DFT results

With r²SCAN+rVV10, we obtain for orthorhombic carbon dioxide (Cmce) a formation energy of -1.4 eV per atom.
With HSE06, we obtain for monoclinic barium selenite (P21/m) a theoretical band gap of 5.1 eV.
Calculations on triclinic Sc11Nb3O24 (P1) with r2SCAN yield a bulk modulus of 182 GPa.
With r2SCAN, we obtain for the (22-1) surface of Zn16ZrTi7O32 (C2/m) (remark: may be polar) a surface energy of 1.4 J/m².
Calculations on a (001) slab of tetragonal Ti5Mn4Ag (P4/mmm) with r2SCAN (remark: on the Ti side of (001), next to Mn and Ti) yield a barrier to splitting adsorbed N2 in r2SCAN of 0.29 eV and an energy of N2's fragments side by side in r2SCAN of -7.12 eV.
Calculations on cubic ZrMnPt6 (Fm-3m) with r2SCAN yield a formation energy of -0.8 eV per atom.
Calculations on tetragonal LiMgBN2 (I-4m2) with r2SCAN yield a volume of 13 Å³ per atom.
Calculations on orthorhombic MnFeO(BO3) (Pnma) with r²SCAN+U yield a density of 4.32 g/cm³.
With HSE06, we obtain for monoclinic Sr2ZnAsN (P21/m) a theoretical band gap of 1.5 eV.
Calculations on a (100) slab of cubic Ta3Sb (Pm-3n) with r2SCAN yield a work function of 3.9 eV.
With r²SCAN+rVV10, we obtain for tetragonal ZnIn2SnSb4 (I-4) a net magnetic moment of 0.0 μB per atom.
Calculations on a (02-1) slab of triclinic Mn3Fe9Co (P1) with r2SCAN yield a surface energy of 2.5 J/m².
Calculations on monoclinic MoSb7As24Te48 (Cm) with r²SCAN+rVV10 yield a volume of 31 Å³ per atom.
With r²SCAN+rVV10, we obtain for rhombohedral Rb2AuCd (R3m) a shear modulus of 3 GPa and a Young's modulus of 7 GPa.
With r2SCAN, we obtain for monoclinic V3Ni4As4 (Pm) a theoretical band gap of 0.0 eV.
With r²SCAN+rVV10, we obtain for monoclinic Cs2Ge2S5 (C2/c) a volume of 31 Å³ per atom. Measurements on it find a volume of 31.46 Å³/atom (294 K, diffraction).
With r2SCAN, we obtain for the (103) surface of La4Mg (I4/mmm) a surface energy of 0.8 J/m².
Calculations on a (31-2) slab of monoclinic SbSe2 (C2/m) with r²SCAN+D4 yield a surface energy of 0.3 J/m².
With HSE06, we obtain for TbO(NO3) (P-421m) (remark: 4f levels left out) a theoretical band gap of 5.2 eV.
Calculations on the (101) surface of CdAu2GeTe2Se2 (C2) with RPBE (remark: relaxed again to an a axis 10% longer than its try's) yield an adsorption energy of H by RPBE of -0.04 eV.
Calculations on a (100) slab of tetragonal Ag8Ta3Nb4AsO24 (I4/mmm) with r2SCAN yield a surface energy of 1.0 J/m².
Calculations on a (111) slab of cubic magnesium (P4132) with r²SCAN+rVV10 yield a work function of 3.7 eV. Experimentally, Mg (P63/mmc) has a work function of 3.68 eV (polycrystal, photoelectric).
With HSE06+D3, we obtain for wurtzite aluminum nitride a theoretical band gap of 5.8 eV. In experiments on it, the band gap is 5.9 eV (hexagonal, 293 K).
With HSE06, we obtain for RbOCN (Ima2) a theoretical band gap of 6.2 eV.
With r2SCAN, we obtain for Zr8BC7 (Fm-3m) a volume of 13 Å³ per atom.
Calculations on monoclinic mercury tungstate (C2/c) with r²SCAN+rVV10 yield a volume of 13 Å³ per atom. In the lab, HgWO4 (C2/c) shows a volume of 13.47 Å³/atom (295 K, diffraction).
With r2SCAN, we obtain for orthorhombic Sr2ReN3 (Cmce) (no spin) a formation energy of -0.8 eV per atom.
Calculations on orthorhombic ZrSnTe4 (Cmc21) with r²SCAN+rVV10 yield a volume of 32 Å³ per atom.
Calculations on Cr on Cd's site in Cd2ZnTe2Se (Cmc21) with the study of a defect in HSE06 (with r²SCAN's lattice and size correction) yield a defect's donor level by HSE06, below the conduction-band bottom of 1.62 eV, a defect's acceptor level by HSE06, above the valence-band top of 1.49 eV and a defect's deepest level by HSE06, from the nearer band edge of 0.21 eV.
Calculations on rhombohedral TlTmTe2 (R-3m) with r²SCAN+rVV10 (remark: 4f moments left out) yield a net magnetic moment of 0.0 μB per atom.
With PBEsol, we obtain for orthorhombic FeAlSi2 (Cmcm) a formation energy of -0.4 eV per atom.
Calculations on LaZn2PN4 (I-42m) with an optimally tuned hybrid with spin-orbit coupling yield a theoretical band gap of 3.3 eV.